When Pb incorporated on the Al sublattice (Pb<sub>Al</sub>) in alpha-AlF<sub>3</sub> (R-3c) is calculated with DD-RSH-CAM (remark: this method missed its lab check), the most positive stable charge is 1 e and the minimum stable charge state is -1 e.
We ran rev-vdW-DF2 on the reaction PtCl2(CO)2* → PtCl2(CO)* + CO* on Si-terminated PtSi(011) (axes b < a < c) precovered with 15.8 Si per nm² (cell cross-section 1.58 nm^2) (remark: this method missed its lab check on clean surfaces' barriers; the search may have missed a lower arrangement of the layer; only an estimate, as no saddle converged; the clean surface's value is doubtful) and found that its transition-state destabilisation relative to the clean surface, both energies referenced to the gas (positive = less stable) is 0.61 eV.
When a supported Au cluster (3 atoms) on clean TiO<sub>2</sub>(110) in the rutile structure (no reaction with the surface) is calculated with GGA-PBEsol (remark: the same calculation in r2SCAN+rVV10 missed its lab check; depends on the slab's thickness), the energy difference between heaped or upright and flat-lying structures (former minus latter) is -0.37 eV.
When an O atom (in C5H7O2; bonded to C, and to Si of the surface; one of 2 alike) of reacted acetylacetone (enol) (split into C5H7O2 (on Si) and H (on N)) on clean β-Si<sub>3</sub>N<sub>4</sub>(10-10) surface (surface coverage 0.76 nm⁻²) is calculated with HSE06 ΔSCF on r2SCAN+rVV10 geometries (remark: its lab check passed, but had no case like this; other products may be lower; less sure, as electrons probably drifted into a level that the hole pulls down), the O 1s binding energy (referenced to the vacuum level of the adsorbate-free surface, calibrated to one measured line) is 539.13 eV.
We ran HSE06 hybrid DFT on Nb incorporated on the Mg sublattice (Nb<sub>Mg</sub>) in ordered Mg<sub>0.25</sub>Zn<sub>0.75</sub>Se (P-43m) (atomically ordered alloy) (remark: less sure for a partly filled d or f shell; a charge may not be stable; the host's gap may be too narrow) and found that its (+3/+2) thermodynamic transition level above the valence band edge is 0.16 eV and its (+3/+2) thermodynamic transition level below the conduction band edge is 2.48 eV.
When an isolated [2-1-10] wire in vacuum, 0.97 nm in diameter, of VSi<sub>2</sub> (P6<sub>2</sub>22) (longitudinal transport at 300 K, one 27-atom V<sub>9</sub>Si<sub>18</sub> unit per period) is calculated with r2SCAN meta-GGA (remark: not checked against measurements; partly reconstructed from the ideal cut; magnetic here, unlike the bulk, perhaps spuriously), the ballistic conductance G<sub>b</sub> with E<sub>F</sub> shifted by -0.2 eV is 3.16 G₀, the ballistic conductance G<sub>b</sub> with E<sub>F</sub> shifted by -0.1 eV is 2.09 G₀, the ballistic conductance G<sub>b</sub> with E<sub>F</sub> shifted by +0.1 eV is 3.23 G₀ and the ballistic conductance G<sub>b</sub> with E<sub>F</sub> shifted by +0.2 eV is 3.43 G₀.
When an O atom (neighbours In at 2.05 Å (which has 4 O), In at 2.10 Å (5 O), In at 2.14 Å (3 O); 2.82 Å from the defect) at an O vacancy holding one H (charge 0; as H on metal; the missing O was bonded to 2 In and 1 Ga; nearest metals Ga at 1.8 Å, In at 2.3 Å, Zn at 2.9 Å, In at 3.0 Å and Ga at 3.1 Å) in amorphous InGaZnO<sub>4</sub> with a low mass density of 4.75 g cm⁻³ is calculated with LAK on r2SCAN geometries (remark: a learned potential made the glass; this form is never the stable one in HSE06), the s-like net spin within the atom's PAW radius is 0.012 electrons and the l = 1 projected spin population in the atom's PAW augmentation sphere is 0.073 electrons.
When GaAs (F-43m) with Ti replacing 3.12% of the Ga atoms (6.9×10²⁰ cm⁻³) (ordered neutral dopants, r2SCAN lattice parameters of the pristine host, site symmetry -42m, spin-orbit coupling neglected) is calculated with r2SCAN meta-GGA (remark: not checked against measurements; another form is close in energy, and other methods may prefer it), the magnetic moment per dopant atom is 1 μ_B, the site-projected magnetic moment of Ti is 0.83 μ_B and the magnetic moment μ<sub>NN</sub> on the neighbors of Ti is -0.07 μ_B.
We ran HSE06//r2SCAN+rVV10 on the reaction HF(g) → HF(surface, split or whole) on initially bare hexagonal La2O3(0001), after adsorbing 11.6 HF per nm² (1.20 nm² cell) (remark: not checked against measurements; a rebuilt layer, which a real surface needn't reach) and found that its average ΔE of reaction over the coverage range from zero to the present coverage is -2.09 eV and its coverage-averaged reaction energy, 7.5 nm⁻² → this coverage is -1.38 eV.
When the recoil ejection of SiCl from the surface of Si(100)-(2×1), with one H on each dimer atom, then modified (H replaced by Cl: 1.7 per nm²) (kick along the outward normal to the group SiCl as a whole, which has 3 Si-Si bonds to the surface and whose Si lies 1.95 Å below the highest atom, 1.18 nm² cell at 0 K, one trajectory after a recoil of 10.16 eV) is calculated with r2SCAN molecular dynamics, the SiCl restoring force (t = 115.71 fs) is 0.74 eV/Å and the SiCl restoring force (t = 150.91 fs) is 0.32 eV/Å.
When the B–vacancy complex (B<sub>Mg</sub>–Va<sub>O</sub>) in rock-salt MgO (charge +1, atom: B with 2 O at 1.43 Å and 3 Mg at 2.37 to 2.45 Å, part of the defect) is calculated with r2SCAN ΔSCF (remark: such values missed their lab check, which had only other elements), the B 1s binding energy minus that of boron substituting for magnesium in charge state +1 is -2.15 eV, the initial-state B 1s binding-energy shift with respect to the B_Mg defect with charge +1 is -0.94 eV and the final-state component of the B 1s CLS (vs. B_Mg with q = +1) is -1.21 eV.
We ran r2SCAN meta-GGA on RhSi (Pnma) (cell setting with b < a < c) and found that its b lattice parameter is 3.092 angstrom and its c lattice constant is 6.376 angstrom. Measurements on it find a = 5.552, b = 3.064, c = 6.374 Å (single crystal, single-crystal X-ray diffraction, on the paper's own axes).
We ran ωB97M-V/C-PCM//B3LYP-D4 on the aqueous-phase Si–N bond cleavage of Si(SiH<sub>3</sub>)<sub>2</sub>(NH<sub>2</sub>)–NHSiH<sub>3</sub> (Si-rich nitride cluster) by OH⁻ ion (with 3 extra explicit water molecules and 1 M etchant, via an associative route) (remark: this method missed its lab check) and found that its complexation free energy at 25 °C (reactant complex minus separated reactants) is 30.0 kJ mol⁻¹, its Gibbs free energy of the first transition state (Si-O bond formation) relative to the separated reactants at 25 °C is 45.2 kJ mol⁻¹, its Gibbs free energy at 25 °C of adduct intermediate Int1 referenced to the infinitely separated reactants is 10.1 kJ mol⁻¹, its ΔG of TS2 vs. separated reactants (H transfer, 25 °C) is 31.9 kJ mol⁻¹, its relative Gibbs energy of the adduct INT2 (25 °C, separated reactants as zero) is 9.4 kJ mol⁻¹ and its relative Gibbs energy of the third transition state (Si-O bond formation, 25 °C, separated reactants = 0) is 48.3 kJ mol⁻¹.
We ran r2SCAN+rVV10 on a free-standing (110) film of 10 cation layers cut from zinc blende (F-43m) GaN (indexed on a 4.5 × 4.5 × 4.5 Å cell, 2×2 cell, with 3 H2O taken up on each face per 57 Å² cell) (remark: the same calculation in HSE06 missed its lab check; sensitive to the arrangement of H; the k-mesh can miss a band edge) and found that its mean bulk-based ionization potential (IP) of the top and bottom surfaces is 5.90 eV.
When the aqueous cleavage of the Si-O bond of Si(OSiH3)2(O⁻)-OSiH3 (a cluster model of SiO2 in an alkali) by HF (3 further explicit waters, etchant at 1 mol/L, associative path) is calculated with r2SCAN-D4/SMD//B3LYP-D4 (remark: this method missed its lab check; the change with temperature is unreliable), the log10 of the per-bond transition state theory rate in s⁻¹ at 80 °C in 1 M etchant is 5.5.
When the Ga recoil in ordered In<sub>0.5</sub>Ga<sub>0.5</sub>As (ZB with CuAu ordering, 4 As nearest neighbours, 144-atom cell, 0 K, PKA direction ~3° off [001], 55° off the nearest-neighbour bond, straight-line miss distance 1.9 Å at the As atom 4.6 Å ahead, single run at 14.3 eV) is calculated with r2SCAN molecular dynamics, the ΔE<sub>pot</sub> at 58.21 fs (relative to the pristine crystal) is 5.58 eV, the ΔE<sub>pot</sub> at 88.92 fs (relative to the pristine crystal) is 9.50 eV, the ΔE<sub>pot</sub> at 128.84 fs (relative to the pristine crystal) is 9.53 eV, the ΔE<sub>pot</sub> at 198.32 fs (relative to the pristine crystal) is 10.98 eV, the ΔE<sub>pot</sub> at 295.82 fs (relative to the pristine crystal) is 9.18 eV and the ΔE<sub>pot</sub> at 434.85 fs (relative to the pristine crystal) is 9.10 eV.
When B_i at the Si core of the Lomer edge dislocation in SiC (F-43m) (Burgers vector 1/2⟨110⟩, line along ⟨110⟩, glide plane (001), core structure: 5/7 ring, one defect per 12.3 Å of line) is calculated with r2SCAN meta-GGA (remark: the crystal between the cell's cores is strongly sheared), the shortest interatomic distance from B in the bulk crystal (charge state +3) is 1.74 angstrom and the Lowdin charge of B, bulk defect in charge state +3 is 0.20 e.
We ran PBEsol on HSE06 geometries on the Al–vacancy complex (Al<sub>Hf</sub>–Va<sub>O</sub>) in HfO<sub>2</sub> (Pca2<sub>1</sub>) (charge 0, spin 1/2, on the O site with 4 Hf at a mean 2.18 Å, about C1 symmetry, nucleus: Al with 6 O at 1.91 to 2.12 Å, part of the defect, 3.77 Å from the atom with the most spin) (remark: the electron may be partly the host's own) and found that its ²⁷Al nuclear quadrupole coupling constant (NQCC) is -3.41 MHz and its integrated spin magnetization in the atom's Voronoi volume is 0.003 electrons.
We ran RPBE-D3(0) on r2SCAN+rVV10 geometries on an isolated S atom on a freestanding graphene monolayer with a single C vacancy defect (remark: barely checked against measurements) and found that its energy of the most stable site referenced to the pristine-sheet adatom is -6.08 eV.
When one Ar atom in amorphous Zr2Al2O7 (at one cell's bottleneck, in a ring of 4 Al, 1 Zr and 5 O atoms, centred 2.17 Å from the nearest atom of the undisturbed glass, closest contact Ar to O 2.39 Å) is calculated with r2SCAN+rVV10 (remark: not checked against measurements; a learned potential made the glass; bonds of the glass change; a lower path may be missing), the permeation energy barrier ΔE<sub>perm</sub> (top of the easiest pathway through the glass, with the free gas as zero) is 5.25 eV, the diffusion barrier (highest point on the lowest-barrier path through the glass, relative to the lowest-energy site) is 4.17 eV and the zero-point energy correction to the permeation barrier is 0.04 eV.
When a C atom (bonded to 2 H, C and S) of intact adsorbed BuSH on clean W(110) (surface coverage 0.88 nm⁻²) is calculated with RPBE ΔSCF on r2SCAN+rVV10 geometries (remark: not checked against measurements; at best metastable, as a reacted form is lower), the core-level C 1s binding-energy shift (relative to C bonded to 2 H, C and S in gaseous BuSH, after adding the adsorbate-free surface's work function) is -1.53 eV.
When the reaction O-H* + Sn(iPr)(NMe2)3 → O-Sn(iPr)(NMe2)2* + HNMe2 (first ligand exchange) on hydroxylated rutile SnO<sub>2</sub>(110) with 4.7 on-top OH and 4.7 bridging OH per square nanometre (periodic surface cell, 1.29 nm²) is calculated with RPBE//r2SCAN+rVV10 (remark: r2SCAN+rVV10 missed its lab check on barriers; a barrierless path may exist; a lower path may exist; other bonds change too; sensitive to the slab's thickness), the activation energy of the reverse reaction starting from the adsorbed products is 0.36 eV and the overall energy barrier including desorption (largest rise from any state to a later one) is 0.67 eV.
When interstitial Mn (Mn<sub>i</sub>) in ordered Hf<sub>0.5</sub>Zr<sub>0.5</sub>O<sub>2</sub> (Cmmm) is calculated with DD-RSH-CAM (remark: a lower state may be missing; a charge may not be stable; this method missed its lab check), the minimum stable charge state is -3 e.
We ran rev-vdW-DF2 with HSE06 band edges on interstitial Ag (Ag<sub>i</sub>) in hexagonal CdSe (chemical potentials referenced to the elemental phases) (remark: a lower state may be missing; not checked against measurements) and found that its energy of defect formation with the Fermi level at the gap centre is 0.61 eV and its preferred defect charge q with the electron chemical potential at mid-gap is 1 e.
We ran HSE06 hybrid DFT on a regular Ge-Ge bond plus O near the GeO<sub>2</sub>-on-Ge(001) interface (at a depth of 1.1 Å in the Ge from interface 1) (remark: one site in one model) and found that its net spin magnetic moment in charge state -2 is 0.00 μ_B, its O–Ge bond length, the shortest bond of the O atom, in charge state -2 is 1.780 angstrom and its IAO partial charge on O (charge state -2) is -0.84 e.
We ran r2SCAN-D4/SMD//B3LYP-D4 on the H<sub>3</sub>PO<sub>4</sub>-induced splitting of the Si–N bond in a water-solvated silicon nitride cluster (Si(OH)<sub>3</sub>-NH<sub>2</sub>) (with 6 extra explicit water molecules and 1 M etchant, via an associative route) (remark: this method missed its lab check; ωB97M-V's Si-N barriers are far below those from measured etch rates) and found that its Gibbs energy of activation at 25 °C taken as the largest increase from the reactants or any preceding minimum is 29.2 kJ mol⁻¹ and its log10 of the per-bond transition state theory rate in s⁻¹ at 25 °C in 1 M etchant is 7.7.
When CH<sub>2</sub>NCCH on the θ-CuAl<sub>2</sub>(101) surface terminated by Al and Cu is calculated with detailed balance with unit sticking on r2SCAN+rVV10//rev-vdW-DF2 (remark: the same calculation in rev-vdW-DF2 missed its lab check on binding energies), the log10 of the desorption rate constant in s⁻¹ at 200 °C is -12.6, the log10 of the desorption rate constant in s⁻¹ at 300 °C is -7.1 and the log10 of the desorption rate constant in s⁻¹ at 400 °C is -3.4.
When vacancy-mediated migration of Os in NbB<sub>2</sub> (P6/mmm) (replacing niobium, with a niobium-site vacancy as its partner) is calculated with PBEsol on r2SCAN geometries (remark: not checked against measurements; activation energies built on it missed their lab check), the barrier to migration parallel to the (001) plane is 4.93 eV, the upper bound on the migration barrier for three-dimensional diffusion is 7.84 eV and the highest saddle-point energy for solute jumps, relative to the most stable solute–vacancy pair is 3.02 eV.
We ran r2SCAN+rVV10//rev-vdW-DF2 on the reaction Mo(cyclo[CCHCHCHCH])(Cp)* → Mo(Cp)* + cyclo[CCHCHCHCH]* on Si-terminated Mo5Si3(110) (remark: this method puts whole depositions too far uphill) and found that its reaction energy for separately adsorbed reactants and products is -0.15 eV.
We ran ωB97M-V//ωB97X-D3(BJ) on the gas-phase ligand exchange Nb((CH3)3CN)(N(CH3)2)3 + SiH(CH3)3 → NbH((CH3)3CN)(N(CH3)2)2 + Si(CH3)3(N(CH3)2) (remark: not checked against measurements) and found that its ΔH<sub>rxn</sub> at 298 K is 26.0 kJ mol⁻¹, its Gibbs free energy of reaction at 100 °C and 1 bar is 13.4 kJ mol⁻¹, its Gibbs free energy of reaction at 200 °C and 1 bar is 10.0 kJ mol⁻¹, its Gibbs free energy of reaction at 300 °C and 1 bar is 6.6 kJ mol⁻¹ and its Gibbs free energy of reaction at 400 °C and 1 bar is 3.1 kJ mol⁻¹.
We ran r2SCAN+rVV10 on one HCl molecule in SiO<sub>2</sub> (amorphous, ordinary density, from bond switching) (at rest in the lowest-energy site of one cell, centered 3.19 Å from the nearest atom of the pristine glass, shortest contact H–O 1.95 Å) (remark: the glass is a bond-switching model) and found that its maximum guest harmonic frequency in the frozen-host approximation is 2760 1/cm, its 2nd highest harmonic eigenfrequency of the guest with the glass immobilised is 430 1/cm, its 3rd highest guest harmonic frequency in the frozen-host approximation is 370 1/cm, its 4th highest guest harmonic frequency in the frozen-host approximation is 110 1/cm, its 5th highest guest harmonic frequency in the frozen-host approximation is 60 1/cm and its 6th highest guest harmonic frequency in the frozen-host approximation is 30 1/cm.
When CHD* on Rh(100) (chd: 1,3-cyclohexadiene) is calculated with RPBE//rev-vdW-DF2 (remark: the same calculation in rev-vdW-DF2 missed its lab check), the adsorption energy ΔE<sub>ads</sub> (exothermic negative) is -1.02 eV and the formation energy relative to CH<sub>4</sub>(g) and H<sub>2</sub>(g) is 6.25 eV.